Within PBE+D3(BJ), Hf3ZrSSe7 [Cm] is found to have a calculated Eg of 0.2 eV.
Within PBE, L12 FeNi3 (1 1 1) (4.0-Å-thick slab) is found to have a calculated Eg of 0.0 eV.
Within PBE, SbVC2 [R3m] (remark: doubtful: the gap is so narrow that the bands may be crossed or inverted) is found to have a calculated Eg of 0.1 eV.
Within HSE06@PBE, a 2D sheet of Hf2ZrS2Se4 [Cm, No. 8] (2 monolayers) is found to have a calculated Eg of 1.3 eV.
Within LAK, ordered Rb0.5Na0.5F [P4/mmm, No. 123] is found to have a calculated Eg of 5.3 eV.
The (11-20) surface of In3NPSb [P3m1] (8.1 Å film) was studied in r2SCAN, where its calculated Eg equals 0.3 eV.
silicon dioxide [I41/amd, No. 141] was studied in PBE0@PBE, where its calculated Eg equals 8.6 eV. When SiO2 (hexagonal, P3121) is measured, the band gap is 8.9 eV (direct).
Within PBE, TiSnO4 (0 1 0) [Cmmm, No. 65] (10.1-Å-thick slab) is found to have a calculated Eg of 1.5 eV.
In5AlAs2P4 [Pmm2, No. 25] was studied in r2SCAN, where its calculated Eg equals 1.0 eV.
ordered Cs0.75K0.25 [Fm-3m, No. 225] was studied in r2SCAN, where its calculated Eg equals 0.0 eV.
ordered ZnS0.5Te0.5 [P3m1, No. 156] was studied in PBE0, where its calculated Eg equals 2.0 eV. As measured, ZnS0.5Te0.5 (alloy) has a band gap of 2.36 eV.
A 2D sheet of 3R-tungsten disulphide (2 monolayers) was studied in LDA, where its calculated Eg equals 1.3 eV. When WS2 (R3m) is measured, the optical gap is 2.02 eV (film, 1 layer, photoluminescence band centre).
Within HSE06@PBE, Na3Li3Cl4I2 (1 1 0) [P2/m, No. 10] (3.5-Å-thick slab) is found to have a calculated Eg of 4.6 eV.
AlB2N3 [Cm, No. 8] was studied in HSE06@PBE, where its calculated Eg equals 4.5 eV.
Within PBEsol, GaAlNP (11-20) [P3m1, No. 156] (5.3-Å-thick slab) is found to have a calculated Eg of 1.0 eV.
ordered In0.5Ga0.5Se [R3m, No. 160] was studied in PBE+D3(BJ), where its calculated Eg equals 0.4 eV.
B1 zinc(II) oxide (0 0 1) (6.4-Å-thick slab) was studied in PW91, where its calculated Eg equals 0.8 eV. In experiments on bulk ZnO (phase not stated), the band gap is 3.35 eV (bulk, listed as optical band gap).
A sheet of Al2SeS [R3m] (3 layers) was studied in PBE+rVV10L, where its calculated Eg equals 1.5 eV.
δ1-molybdenum mononitride (11-20) (7.2-Å-thick slab) was studied in r2SCAN, where its calculated Eg equals 0.0 eV. Experimentally, bulk MoN (P63mc) has a band gap of 0 eV (a metal, no gap).
SnGeSi2O8 [P1] was studied in BLYP, where its calculated Eg equals 2.6 eV.
MgZnCdO3 [Cm, No. 8] was studied in HSEsol, where its calculated Eg equals 2.3 eV.
Within PBE0@PBE, the (110) surface of MgO [Fm-3m] (8.9 Å film) is found to have a calculated Eg of 4.4 eV. Measurements on bulk MgO (Fm-3m) find a band gap of 7.8 eV.
Within HSE06@PBE, Si2As2O [Cmc21, No. 36] is found to have a calculated Eg of 1.7 eV.
A 2D sheet of zirconium triselenide [P21/m, No. 11] (1-layer slab) was studied in optB88-vdW, where its calculated Eg equals 0.3 eV. Experiment gives bulk ZrSe3 (ZrSe3 type, P21/m) an optical gap of 1.25 eV.
Within HSEsol, HfZr3Pt4Ge4 [P-43m, No. 215] is found to have a calculated Eg of 1.6 eV.
Within HSE06@PBE, a sheet of rhombohedral GeSe [R3m] (2 layers) is found to have a calculated Eg of 1.5 eV. When GeSe (Pnma) is measured, the band gap is 1.26 eV (nanostructure, 4 layers, diffuse reflectance).
Within PBE, the (0001) surface of alpha-Ga2O3 [R-3c] (6.7 Å film) is found to have a calculated Eg of 2.7 eV. As measured, bulk Ga2O3 (α, corundum, R-3c) has a band gap of 5.1 eV.
Within AM05, the (100) surface of In2GaAs3 [Imm2] (6.3 Å film) is found to have a calculated Eg of 0.4 eV.
Within PBE, NbRu3Al2 (0 1 0) [Cmmm, No. 65] (19.1-Å-thick slab) is found to have a calculated Eg of 0.0 eV.
Within r2SCAN, a 2D sheet of beta-magnesium dichloride [P-3m1, No. 164] (1-layer slab) is found to have a calculated Eg of 6.9 eV. In experiments on bulk MgCl2 (R-3m), the band gap is 9.2 eV.
A 2D sheet of NbWSe4 was studied in LDA (remark: doubtful: a reported test of magnetic order or of stability may not show what is said of it), where its calculated Eg equals 0.0 eV.
Within HSE06, K2PdBr4 [P4/mmm] is found to have a calculated Eg of 2.6 eV. As measured, it has an optical gap of 1.82 eV (single crystal, 8 K, optical absorption).